At the r²SCAN level, Ta3NbN4O4 (space group Cm) shows a lattice constant a of 13.07 Å, a b-axis length of 3.862 Å, a length of lattice vector c of 6.741 Å, a density of 7.742 g/cm^3, an avg. NN distance r$_{NN}$ of 1.944 Å and a cell angle beta (conventional cell) of 107.7 °.

According to PBE+D3(BJ), Ga1 S1 (space group R$\bar{3}$m) has a lattice constant a of 3.616 Å, a length of lattice vector c of 23.08 Å, a density of 3.880 g/cm^3, an avg. NN distance r$_{NN}$ of 2.358 Å, a shortest center-to-vertex distance in the S coordination polyhedron of 2.358 Å and a longest S–neighbour distance in the first coordination sphere of 2.358 Å. Experimentally, Ga1 S1 (R-3m) has a = 3.605, c = 23.45 Å (3-layer polytype, powder X-ray diffraction). Experimentally, Ga1 S1 (hexagonal (lamellar), P63/mmc) has a density of 3.86 g/cm³.

At the r²SCAN level, Cs1 Ga1 O2 (space group Fd$\bar{3}$m) (P = 10 GPa) shows a lattice constant a of 8.184 Å, a density of 5.685 g/cm^3, an avg. NN distance r$_{NN}$ of 2.177 Å, a shortest center-to-vertex distance in the Cs coordination polyhedron of 3.393 Å, a longest Cs–neighbour distance in the first coordination sphere of 3.544 Å and a (V − V$_{0}$)/V$_{0}$ of -8.607 %.

At the GGA-PBEsol level, In2 O5 P1 (space group P$\bar{1}$) ((001) plane strained biaxially by -0.5%) shows a lattice constant a of 5.229 Å, a b-axis length of 6.342 Å, a length of lattice vector c of 6.840 Å, a density of 5.672 g/cm^3, an avg. NN distance r$_{NN}$ of 1.770 Å and a shortest center-to-vertex distance in the O coordination polyhedron of 1.534 Å. As measured, In2 O5 P1 (P-1) has a = 5.22, b = 6.322, c = 6.789 Å (crystal structure determination, on the paper's own axes).

At the GGA-PBE level, Co1 Ir1 P2 Pr1 (space group P3$_{2}$21) shows a lattice constant a of 6.507 Å and a length of lattice vector c of 7.047 Å.

According to GGA-PBEsol, Al1 In1 Sb2 (space group Cm) has a lattice constant a of 22.14 Å, a b-axis length of 4.089 Å, a length of lattice vector c of 7.075 Å, a density of 6.321 g/cm^3, an avg. NN distance r$_{NN}$ of 2.880 Å and a cell angle beta (conventional cell) of 108.4 °.

According to DFT-LDA, In1 N3 Sc2 (space group C2/m) has a lattice constant a of 10.54 Å, a b-axis length of 3.185 Å, a length of lattice vector c of 9.040 Å, a density of 5.997 g/cm^3, an avg. NN distance r$_{NN}$ of 2.204 Å and a cell angle beta (conventional cell) of 115.7 °.

At the GGA-PBEsol level, Co2 Ge1 Pt2 Si1 (space group P$\bar{6}$m2) shows a lattice constant a of 4.134 Å, a length of lattice vector c of 5.269 Å, a density of 12.96 g/cm^3 and an avg. NN distance r$_{NN}$ of 2.450 Å.

According to GGA-PBEsol, Pb2SSe (space group P2/m) (+2% biaxial strain in the (010) plane) has a lattice constant a of 7.497 Å, a b-axis length of 4.182 Å, a length of lattice vector c of 10.60 Å, a density of 7.875 g/cm^3, an avg. NN distance r$_{NN}$ of 2.994 Å and a shortest center-to-vertex distance in the Se coordination polyhedron of 3.033 Å.

At the GGA-PBE level, S7 Se1 Sn4 (space group R3m) (-0.75% [1$\bar{1}$00] uniaxial strain) shows a lattice constant a of 7.495 Å, a length of lattice vector c of 18.25 Å, a density of 4.346 g/cm^3, an avg. NN distance r$_{NN}$ of 2.608 Å, a shortest center-to-vertex distance in the Sn coordination polyhedron of 2.595 Å and a longest Sn–neighbour distance in the first coordination sphere of 2.720 Å.

According to PBE+U, Ca2 Eu2 Ge4 In3 (space group C2/m) has a lattice constant a of 17.16 Å, a b-axis length of 4.556 Å, a length of lattice vector c of 7.622 Å and a cell angle beta (conventional cell) of 106.8 °.

At the GGA-PBE level, B1 Fe2 Sb1 (space group P2$_{1}$) ((001) plane strained biaxially by +0.75%) shows a lattice constant a of 4.108 Å, a b-axis length of 5.062 Å, a length of lattice vector c of 5.421 Å, a density of 7.220 g/cm^3, an avg. NN distance r$_{NN}$ of 2.170 Å and a shortest center-to-vertex distance in the Fe coordination polyhedron of 1.978 Å.

According to GGA-PBE, Bi1 O3 Ru1 (space group R3c) ((0001) plane strained biaxially by -0.8%) has a lattice constant a of 5.750 Å, a length of lattice vector c of 12.89 Å, a density of 9.667 g/cm^3, an avg. NN distance r$_{NN}$ of 2.123 Å, a shortest center-to-vertex distance in the O coordination polyhedron of 2.061 Å and a longest O–neighbour distance in the first coordination sphere of 2.070 Å.

At the rev-vdW-DF2 level, Ge2 Se1 Sn2 Te3 (space group Pm) (-0.75% [100] uniaxial strain) shows a lattice constant a of 4.536 Å, a b-axis length of 4.270 Å, a length of lattice vector c of 11.93 Å, a density of 6.067 g/cm^3, an avg. NN distance r$_{NN}$ of 2.757 Å and a shortest center-to-vertex distance in the Se coordination polyhedron of 2.537 Å.

According to GGA-PBEsol, cubic BaZrO3 (space group Pm-3m) (-2.4% uniaxial strain along [111]) has a lattice constant a of 4.176 Å, a density of 6.309 g/cm^3, an avg. NN distance r$_{NN}$ of 2.255 Å, a shortest center-to-vertex distance in the Zr coordination polyhedron of 2.088 Å, a longest Zr–neighbour distance in the first coordination sphere of 2.088 Å and a mean transverse normal strain of 0.671 %. Experiment gives unstrained BaZrO3 (cubic perovskite, Pm-3m) a = 4.192 Å (powder, 300 K, X-ray diffraction). Experiment gives unstrained BaZrO3 (cubic, Pm-3m) a density of 6.26 g/cm³ (theoretical density).

According to rev-vdW-DF2, As1 P1 Pb1 Si1 (space group R3m) has a lattice constant a of 3.435 Å, a length of lattice vector c of 27.56 Å, a density of 6.036 g/cm^3 and an avg. NN distance r$_{NN}$ of 2.444 Å.